{"compound": "La₄SeS₃At₄", "space_group": "#8", "method": "r2SCAN+D3(BJ)", "hole effective mass m_h* harmonically averaged over directions [m₀]": 0.739, "highest zone-center phonon frequency of the computed cell [1/cm]": 270.8, "alloy formation enthalpy from the R3̄m parent compounds LaSAt and LaSeAt [meV atom⁻¹]": 5.002}
{"compound": "SrYAgS2Se", "space_group": "Cmcm", "method": "HSE06", "lowest ω_opt(Γ) (< 0 if imaginary) [1/cm]": 33.82}
{"compound": "MgCaTe₂", "space_group": "#123", "method": "r2SCAN-L", "calculated energy gap [eV]": 0.56}
{"compound": "BaMgIn₃", "space_group": "#119", "system": "-1% isotropic strain within the (001) plane", "method": "PBEsol", "N(E) within ~0.2 eV of E_F [states/eV per atom]": 0.309, "elastic strain energy [meV atom⁻¹]": 1.338, "average in-plane stress (tensile positive) [GPa]": -0.772}
{"compound": "LaNbO₄", "space_group": "#13", "method": "r2SCAN", "calculated minimum direct band gap [eV]": 4.053, "experiment": "LaNbO4 (monoclinic fergusonite, C2/c): band gap = 4.35 eV (powder, UV-vis diffuse reflectance)"}
{"compound": "RbScCdF₆", "space_group": "#149", "method": "PBEsol", "formation enthalpy [eV/atom]": -3.12}
{"compound": "RuCuIn", "space_group": "P4/nmm", "method": "MS-B86bl", "N(E) within ~0.2 eV of E_F [states/eV per atom]": 0.649}
{"compound": "ZrS3", "space_group": "P21/m", "method": "HSE06+D3", "calculated minimum direct band gap [eV]": 2.038, "experiment": "smallest direct gap = 2.57 eV (ZrSe3 type, single crystal, E perpendicular to b, optical absorption)"}
{"compound": "Mn4Al3Si", "space_group": "P4/mmm", "system": "+0.75% biaxial strain in the (001) plane", "method": "PBEsol", "remark": "without LO-TO splitting", "top zone-centre optical mode [1/cm]": 362}
{"compound": "SrNiRuGe₂", "space_group": "#119", "system": "+3% isotropic strain within the (001) plane", "method": "r2SCAN", "average volume per atom [Å3/atom]": 18.9}
{"compound": "Ga₄NAs₃", "space_group": "#38", "method": "r2SCAN-L", "N(E) within ~0.2 eV of E_F [states/eV per atom]": 0.118}
{"compound": "Cu₇Al", "space_group": "#187", "method": "MS0", "remark": "doubtful", "N(E) within ~0.2 eV of E_F [states/eV per atom]": 0.239}
{"compound": "Ba2CdB2O6", "space_group": "C2/m", "system": "+3% uniaxial strain along [010]", "method": "evGW0@r2SCAN", "calculated energy gap [eV]": 5.63}
{"compound": "Ga2S2Te", "space_group": "I41md", "method": "PET-MAD-S 1.6 (machine-learned potential)", "average volume per atom [Å3/atom]": 25.9}
{"compound": "Sc₄TiO₄", "space_group": "#87", "method": "MACE-MPA-0 (machine-learned potential)", "elastic stiffness c44 [GPa]": 96.69, "Poisson's ratio (Voigt–Reuss–Hill average)": 0.273, "longitudinal sound velocity v_l (polycrystalline) [km/s]": 7.772, "transverse wave speed c_T in a polycrystalline solid [km/s]": 4.342, "elastic Debye temperature θ_D [K]": 622.3}
{"compound": "NaCa₂CsCl₆", "space_group": "#146", "method": "PBEsol", "m_e* [m₀]": 0.43}
{"compound": "Li₃InAg₂At₆", "space_group": "#157", "method": "r2SCAN", "formation enthalpy [eV/atom]": -0.89}
{"compound": "CrCdInF₆", "space_group": "#149", "method": "r2SCAN", "average volume per atom [Å3/atom]": 17.1}
{"compound": "ordered W₀.₅Mo₀.₅Ru", "space_group": "#139", "method": "vdW-DF-cx", "formation enthalpy [eV/atom]": 0.06}
{"compound": "Mg₄IrNiIn₂", "space_group": "#187", "method": "HSE12s", "calculated energy gap [eV]": 0.00}
{"compound": "PtPdAl₂", "space_group": "#225", "method": "PBEsol", "remark": "without LO-TO splitting", "top zone-centre optical mode [1/cm]": 294}
{"compound": "Ti₆ZnAl", "space_group": "#200", "method": "HSE06", "formation enthalpy [eV/atom]": -0.12}
{"compound": "CsRbAu₂O₄", "space_group": "#38", "method": "SevenNet-0 (machine-learned potential)", "lowest ω_opt(Γ) (< 0 if imaginary) [1/cm]": 42.41}
{"compound": "Ta5Ru3", "space_group": "Cmmm", "method": "SCAN+rVV10", "formation enthalpy [eV/atom]": -0.38}